Calculated properties

ZB indium arsenide (under biaxial strain of -1% in the (001) plane) was studied in PET-OMat-S (machine-learned potential) (remark: without LO-TO splitting), where its ω_max(Γ) equals 203 cm^-1. Experiment gives unstrained InAs (zinc blende, F-43m) a highest zone-centre phonon of 217.3 cm⁻¹ (300 K, Raman). Within SCAN, WNbS₄ in P-6m2 is found to have a mean density of states in a window of roughly ±0.2 eV centred on EF of 0.413 states/eV per atom. bismuth antimonate in Cmmm was studied in DFT (LDA), where its hole effective mass (harmonic mean over directions) equals 0.685 m_0. VSnS₄ in P2/m was studied in DFT (LDA) (remark: not the ground state), where its magnetization M equals 0.00 μ_B/atom. Within DFT-r2SCAN, Sr₂PbZrO₆ in Fm-3m (under 7.5 GPa) is found to have an average electron effective mass of 0.39 m_0. Within DFT-PBEsol, MgZn3O4 in P3m1 (+2.4% biaxial strain in the (11-20) plane) is found to have an ε⊥ (normal to the (11-20) plane) of -2.435 %. ordered TaS₀.₅Se₁.₅ in R3m was studied in SCAN (remark: doubtful), where its mean density of states in a window of roughly ±0.4 eV centred on EF equals 0.587 states/eV per atom. Within GLLB-SC, ordered PbS₀.₂₅Se₀.₅Te₀.₂₅ in Pmm2 (under biaxial strain of -4.5% in the (001) plane) is found to have a theoretical Eg (direct) of 1.497 eV. In₂GaAs₃ in I-4m2 was studied in DFT-PBE, where its volume equals 28.1 Å³/atom. Within DFT-PBEsol, Cd₆STe₅ in P-4m2 is found to have a formation energy per atom of -0.39 eV per atom. Ga₂AlBAs₄ in Pm (+0.75% [100] uniaxial strain) was studied in PBEsol0, where its theoretical Eg (direct) equals 1.989 eV. Within DFT-r2SCAN, Ca₃MgCrO₆ in C2/c is found to have a magnetization M of 0.18 μ_B/atom. Within PBE+D3(BJ), MoNbSe₄ in P-6m2 (+1.6% biaxial strain in (0001), no Poisson relaxation) is found to have a mean density of states in a window of roughly ±0.2 eV centred on EF of 0.477 states/eV per atom, a total energy per atom referenced to zero strain of 6.128 meV/atom and a direction-averaged in-plane stress σip (positive for tension) of 3.142 GPa. Within DFT-PBEsol, Ca₂MgPdZn in Imm2 is found to have a mean density of states in a window of roughly ±0.2 eV centred on EF of 0.587 states/eV per atom. Within DFT-PBE, In₃As₂Sb in P3m1 is found to have a volume of 32.1 Å³/atom. ordered In₀.₅Ga₀.₅S₀.₂₅Se₀.₇₅ in P3m1 was studied in DFT (LDA), where its theoretical Eg (direct) equals 0.346 eV. ZnHgF3 in R-3c was studied in PBE+D3(BJ), where its theoretical band-gap energy equals 0.00 eV. Within CHGNet 0.3.0 (machine-learned potential), ordered GaP₀.₆As₀.₄ in R3m (+0.5% [0001] uniaxial strain) is found to have a volume of 21.8 Å³/atom. Within r2SCAN+rVV10, PbSi3C2Ge2 in R3m is found to have a mean density of states in a window of roughly ±0.2 eV centred on EF of 0.168 states/eV per atom. HfTiN2 in R3m was studied in PET-MAD-S 1.6 (machine-learned potential), where its formation energy per atom equals -1.66 eV per atom. Ta₂Co in I4/mcm (+2% biaxial strain in (001), no Poisson relaxation) was studied in DFT-PBE (remark: doubtful), where its total energy per atom referenced to zero strain equals 19.22 meV/atom. Within MACE-MPA-0 (machine-learned potential), Ag3Ni3Sn2 in P-6m2 is found to have a GH of 31.11 GPa, a Hill-averaged Young's modulus of 84.56 GPa, an elastic modulus C11 of 132.3 GPa, an elastic modulus C12 of 77.32 GPa, an elastic modulus C13 of 80.58 GPa and an elastic modulus C33 of 162.7 GPa. Within PET-OMAD-S+D3(BJ) (machine-learned potential), ordered In₀.₂Ga₀.₈As₀.₄Sb₀.₆ in I-4m2 (under biaxial strain of +2.4% in the (001) plane) is found to have a total energy per atom referenced to zero strain of 6.451 meV/atom and a direction-averaged in-plane stress σip (positive for tension) of 1.617 GPa. Within SevenNet-l3i5 (machine-learned potential), ordered In₀.₅Ga₀.₅S in P-6m2 (remark: doubtful: it includes the strain energy of another functional's geometry) is found to have a formation energy per atom of -0.55 eV per atom. Within DFT (LDA), Pb₃HgS₄ in R-3m is found to have a formation energy per atom of -0.61 eV per atom. ZnTe in F-43m was studied in DFT (LDA), where its average electron effective mass equals 0.09 m_0. In experiments on ZnTe (F-43m), the electron mass is 0.12 m_e (weighted average over directions). ordered Ta₀.₅Nb₀.₅P in P4/mmm was studied in DFT-PBEsol (remark: doubtful), where its mean density of states in a window of roughly ±0.2 eV centred on EF equals 0.718 states/eV per atom and its Fermi velocity averaged over the Fermi surface equals 6.271 10⁵ m/s. Within DFT-PBE, ordered Ga₀.₇₅Al₀.₂₅P in R3m (under 4.5 GPa) is found to have a relative change in volume ΔV/V0 of -4.999 %. Within DFT-r2SCAN, GeC₇ in P-43m (under biaxial strain of +1% in the (001) plane) is found to have a volume of 7.3 Å³/atom. MgAg₂ in Immm was studied in PET-OMat-S (machine-learned potential) (remark: doubtful), where its GH equals 16.19 GPa, its Hill-averaged Young's modulus equals 45.13 GPa, its ω_max(Γ) of the simulation cell equals 238.0 cm^-1, its relative energy E_rel (reference: Fd-3m structure) equals -106.8 meV/atom, its ν_VRH equals 0.394 and its longitudinal wave velocity of the polycrystalline aggregate equals 3.557 km/s. Cd3Ge in Fm-3m was studied in DFT-PBEsol (remark: doubtful), where its mean density of states in a window of roughly ±0.2 eV centred on EF equals 0.295 states/eV per atom and its Fermi velocity averaged over the Fermi surface equals 8.557 10⁵ m/s. wurtzite aluminum nitride (+1.6% biaxial strain in (10-10), no Poisson relaxation) was studied in DFT (LDA), where its ε(0) equals 8.7. When unstrained AlN (wurtzite, P63mc) is measured, the static permittivity is 8.5 (approximate).